Simulation summary

ZrS3 (P21/m) by hybrid DFT (HSE06) → computed band gap 1.98 eV; vs measured: band gap 1.91 eV